PBE+U predicts that Ca3NiO6Ti (R-3c) has an average volume per atom of 12.2 Å³ per atom.
PBEsol gives AlB2-type VB2 (P6/mmm) (-2% biaxial strain in the (0001) plane) a theoretical bandgap energy of 0.00 eV. As measured, unstrained VB2 (P6/mmm) has a band gap of 0 eV (a metal, no gap).